Computed values

r2SCAN+D3(BJ)-ATM run on CsRbSn2Br6 [R32] finished: harmonic mean of the directional hole effective masses = 0.106 m₀, Γ-point frequency of the computational cell's topmost phonon branch = 155.4 cm⁻¹
HSE06 run on WAs2 [C2/m], -1% biaxial strain in the (001) plane finished: density of states within about 0.2 eV of the Fermi energy = 0.200 states/eV per atom, elastic strain energy = 3.427 meV per atom, mean in-plane stress σ_∥ (positive = tensile) = -3.529 GPa
PBEsol run on SnZn₂GePAs₃ [P1, triclinic] (remark: doubtful: the gap is so narrow that the bands may be inverted) finished: electron band mass = 0.02 m₀
r2SCAN run on Zr₂CrFe₃ intermetallic [R-3m, rhombohedral] (remark: not the ground state; doubtful) finished: E_f = -0.04 eV/atom
PBEsol run on PdNiAuIn intermetallic [Pmmm, orthorhombic], biaxially strained by -3% in the (001) plane finished: lowest ω_opt(Γ) (< 0 if imaginary) = 90.86 cm⁻¹
HSE06 run on K₂SiCl₆ [Fm-3m, cubic] finished: mass density = 2.260 g/cc, ⟨d_NN⟩ = 2.491 Å, unit cell dimension a = 9.787 Å, ⟨d⟩ from the K site to its 12 NNs = 3.468 Å
LDA run on WV2N [C2/m] (remark: doubtful: it includes the strain energy of another functional's geometry) finished: E_f = -0.76 eV/atom
LDA run on Sn₃ZrTe₅Se₃ [P1, triclinic] finished: density of states within about 0.4 eV of the Fermi energy = 0.531 states/eV per atom, energy relative to the composition-weighted average of ZrSn₃Se₈ and ZrSn₃Te₈ in their P2/m forms = -0.713 meV per atom
AM05 run on monoclinic AlNbO4 [C2/m] finished: calculated energy gap = 3.59 eV
r2SCAN run on cubic zirconium mononitride, biaxially strained by -3% in the (111) plane finished: density of states within about 0.2 eV of the Fermi energy = 0.305 states/eV per atom, mean Fermi velocity ⟨v_F⟩ = 10.32 10⁵ m/s, direction-averaged Drude plasma frequency = 8.803 eV, ω_p (basal plane) = 8.862 eV, c-axis unscreened plasma energy = 8.684 eV, directionally averaged resistivity–mean free path product = 6.969 10⁻¹⁶ Ω m² [measured: ZrN (Fm-3m): plasma energy 8.08 eV (film, Drude-Lorentz fit to a published dielectric function), plasma energy 7.35 eV (film, 295 K, Drude-Lorentz fit to published optical spectra)]
r2SCAN run on La₆Pb₃O₂ (lanthanum lead oxide) [I4/mmm, tetragonal] finished: density of states within about 0.4 eV of the Fermi energy = 0.495 states/eV per atom
GFN1-xTB (tight binding) run on GaAl4P5 [I-4] finished: elastic tensor component C44 = 47.32 GPa, Poisson's ratio (Hill) = 0.262, empirical Vickers hardness estimate = 5.570 GPa, longitudinal acoustic velocity (polycrystalline average) = 6.691 km/s, polycrystalline transverse sound velocity = 3.801 km/s, θ_D from elastic constants = 451.6 K